crystal & space group & system & method & remark & result & lab value \\
\hline
cubic calcium metastannate & - & - & optB88-vdW & - & calculated band gap 1.20 eV & CaSnO3 (Pnma): band gap = 4.6 eV (powder, diffuse reflectance) \\
N8O6ScSi6Y3 & Cm, no. 8 & -0.5% [100] uniaxial strain & PBEsol & - & longest distance from Y to its first shell of neighbours 2.925 Å; mean transverse strain 0.114 % & - \\
BeCd4Se2Te4Zn & P3m1, no. 156 & - & HSE06@PBE & - & calculated band gap 1.09 eV & - \\
sodium iron double molybdate & C2/c, no. 15 & - & PBE+U & - & net magnetic moment 0.42 μB/atom & - \\
AuSe3 & P4/mmm, no. 123 & - & r2SCAN+D3(BJ) & - & density of states within about 0.2 eV of the Fermi level 0.418 states/eV per atom; mean Fermi velocity 11.66 10⁵ m/s & - \\
CsCl-type TlBr & Pm-3m & - & PBE & - & volume 33.3 Å³/atom & volume = 31.52 Å³/atom (diffraction) \\
zircon-type ZrSiO4 & - & - & MACE-MPA-0 (machine-learned potential) & - & formation energy -3.28 eV/atom & formation enthalpy = -2033.4 kJ/mol, or -3.5125 eV/atom (zircon) \\
delta-niobium(III) nitride & - & - & r2SCAN & - & formation energy -1.11 eV/atom & NbN (phase not stated): formation enthalpy = -56.2 kcal/mol (298 K) \\
ordered VNiSn0.25Si0.75 & P-43m, no. 215 & - & PET-OMat-S (machine-learned potential) & - & volume 14.5 Å³/atom & - \\
GaSb & I-4m2 & - & SCAN & doubtful: it includes the strain energy of another functional's geometry & energy relative to the zinc blende structure 222.2 meV/atom & - \\
GaGe2S5Sb & - & nanosheet & SCAN & doubtful & ionization energy 5.08 eV & - \\
BaO6SnSrZr & Pmmm, no. 47 & - & r2SCAN & - & formation energy -3.03 eV/atom & - \\
cobalt(II) metasilicate & R-3, no. 148 & - & PBE+U & - & calculated gap between filled and empty bands at the mesh's k-points, which can be wider than the band gap (0 if under 0.1 eV) 2.79 eV & - \\
CdNa2Se4Sn & I-42m, no. 121 & - & MACE-MPA-0 (machine-learned potential) & - & formation energy -0.72 eV/atom & - \\
NaLiFe2P2 & P4mm & +0.5% biaxial strain in the (001) plane & PET-MAD-S 1.6 (machine-learned potential) & - & volume 15.1 Å³/atom & - \\
MoO6Re & P4/mmm, no. 123 & uniaxial [100] strain of +2%, laterally clamped & MACE-MPA-0 (machine-learned potential) & - & energy relative to the unstrained cell 8.590 meV/atom; uniaxial stress, positive in tension 9.542 GPa & - \\
FeHO2 & P-1, no. 2 & - & LDA & - & mean electron effective mass 4.59 m_e & - \\
ZrPtS4 & C2/m & +1.5% biaxial strain in the (100) plane & PBE+D3(BJ) & - & volume 20.4 Å³/atom & - \\
Co6ErPr & R3m, no. 160 & - & PBE & - & volume 14.8 Å³/atom & - \\
MoS4Se2W2 & P3m1, no. 156 & -1% [0001] uniaxial strain & PBE+D3(BJ) & - & lattice constant a 3.199 Å; lattice constant c 18.23 Å; density 7.704 g/cm³; mean distance to the nearest neighbour 2.434 Å; shortest distance from Se to its first shell of neighbours 2.526 Å; longest distance from Se to its first shell of neighbours 2.528 Å & - \\
ordered In0.5Ga0.25Al0.25P & P-4m2, no. 115 & under biaxial strain of -0.5% in the (001) plane & GLLB-SC & - & mean electron effective mass 0.16 m_e & - \\
ordered AlSe0.5S0.5 & - & nanosheet, isotropic in-plane strain of +1.5% & PBEsol & - & ionization energy 6.01 eV & - \\
ordered Sb2Se0.5S0.5 & P-3m1, no. 164 & - & optB88-vdW & - & calculated band gap 0.00 eV & - \\
Ti3VSi4 & Pm & - & PBEsol & - & volume 14.1 Å³/atom & - \\